First-principles data

RPBE run on InAsS (No. 11), (100) surface plane finished: DFT-RPBE adsorption energy E_ads of H = 0.95 eV
r2SCAN meta-GGA run on Pt6Si5 (No. 11), (20-1) surface plane finished: vacuum work function = 4.93 eV
RPBE run on Pb2Cu2Ca3As4 (No. 164), (0001) surface plane finished: DFT-RPBE adsorption energy E_ads of O = 1.768 eV, E_ads of OOH (RPBE) = 3.86 eV, RPBE-calculated ΔE_ads(O) − ΔE_ads(OOH) = -2.09 eV
revTPSS run on Fe5SiB2 (No. 140) finished: mass density = 7.23 g/cm^3, DOS at the Fermi level = 0.71 per eV per atom
r2SCANh run on yttrium carbodiimide (No. 12) finished: formation energy per atom = -0.94 eV atom⁻¹
r2SCAN+rVV10 run on TmSb15Br48 (No. 8), (110) surface plane finished: surface formation energy = 0.17 J m⁻²
r2SCAN meta-GGA run on KNaSe2O7 (P-1) finished: electronic part of the relative permittivity at the r²SCAN level = 2.54
r2SCAN meta-GGA run on β-brass (ZnCu) finished: average volume per atom = 12.4 Å³ per atom; vs expt.: volume = 12.77 Å³/atom (diffraction)
HSE06+D3 run on Sb2Te2S (No. 166) finished: calculated bandgap energy = 0.14 eV
r2SCAN meta-GGA run on Al16Pd7Sc6 (No. 225) finished: mass density = 5.03 g/cm^3, energy relative to the most stable decomposition products = 6 meV atom⁻¹, cohesive energy = 4.57 eV atom⁻¹, DOS at the Fermi level = 0.49 per eV per atom
r2SCAN meta-GGA run on Mo5Ta7 (No. 123) finished: bulk modulus K = 231 GPa
r2SCAN meta-GGA run on ZnNi3B2 (No. 12), (201) surface plane, spin-unpolarized finished: vacuum work function = 4.90 eV
r2SCAN meta-GGA run on TaTl3Te4 (No. 217) finished: mass density = 7.29 g/cm^3, energy relative to the most stable decomposition products = -25 meV atom⁻¹, cohesive energy = 3.31 eV atom⁻¹
r2SCAN meta-GGA run on InPt2Dy (No. 194), neutral V_Dy, dysprosium-rich environment finished: ΔEf = 4.85 eV
r2SCAN meta-GGA run on Li4TeO5 (No. 2) finished: STH level depth = 2.69 eV, energy gain upon hole self-trapping = 1.03 eV
r2SCAN meta-GGA run on Fe12Zr2P7 (No. 174) (remark: the magnetic order is undecided) finished: maximum on-site magnetic moment = 2.36 μB, magnetization = 0.00 T, absolute value of the spin polarization at EF = 0.00 %, FM stabilisation energy against the most favourable competing order = -64 meV per magnetic atom